First-principles data

1. WMoSTe$_{3}$ (P3m1): rVV10 a-axis lattice constant 3.499 angstrom, c-axis lattice parameter 13.78 angstrom, crystallographic density D$_{x}$ 7.897 g cm⁻³, mean nearest-neighbour distance 2.667 angstrom, shortest bond length from Te to its first coordination sphere 2.751 angstrom, distance from Te to its farthest first-shell neighbor 2.767 angstrom
2. CSi$_{3}$ (P3m1), ε$_{biax}$ = -1.2% in the (0001) plane: Tersoff (force field) energy relative to the unstrained structure 3.530 meV per atom, ⟨σ$_{∥}$⟩ (tension positive) -3.257 GPa
3. AgNiPdSn (P3m1): r2SCAN (remark: doubtful) electronic DOS in a window of about ±0.2 eV centered on the Fermi energy 0.553 states/eV per atom
4. La2PbSnO6 (R-3), -1% biaxial strain in the (0001) plane: MACE-MPA-0+D3(BJ) (machine-learned potential) V/N 16.0 Å^3/atom
5. Si5Ge3Sn2 (R3m), -2.4% uniaxial strain along [0001]: r2SCAN electronic DOS in a window of about ±0.2 eV centered on the Fermi energy 0.025 states/eV per atom, energy relative to the unstrained structure 6.707 meV per atom, uniaxial stress (tension positive) -3.696 GPa
6. Cr$_{2}$As (P4/nmm), ε$_{biax}$ = +2% in the (001) plane: LDA out-of-plane strain ε$_{⊥}$ for the (001) orientation -1.402 %
7. Th2AlH4 (I4/mcm): r2SCAN V/N 13.6 Å^3/atom
8. Ti3NbN4 (Pm-3m): SevenNet-l3i5 (machine-learned potential) (remark: without LO-TO splitting) ω$_{max}$(Γ) 541 cm⁻¹
9. α-titanium: EAM (force field) V/N 17.7 Å^3/atom [experimental value: volume 17.66 Å³/atom (diffraction)]
10. CsCl-type nickel monoaluminide, +1% uniaxial deformation along [111]: EAM (force field) (remark: without LO-TO splitting) ω$_{max}$(Γ) 324 cm⁻¹
11. KFeHf$_{2}$O$_{6}$ (Amm2): PBE crystallographic density D$_{x}$ 6.486 g cm⁻³, mean nearest-neighbour distance 2.077 angstrom, a-axis lattice constant 8.166 angstrom, lattice constant b 5.696 angstrom, c-axis lattice parameter 6.032 angstrom, mean bond length between the Fe site and its 11 nearest neighbours 2.698 angstrom
12. Ge$_{2}$SSe (P2$_{1}$/m), -1.5% uniaxial deformation along [010]: LDA V/N 20.1 Å^3/atom